How well do first-principles methods describe C2H4N6O4 (P-1)?

Volume
- lab: 10.45 Å³/atom (153 K, diffraction)
- calculated, r²SCAN+rVV10: 9.95 Å³/atom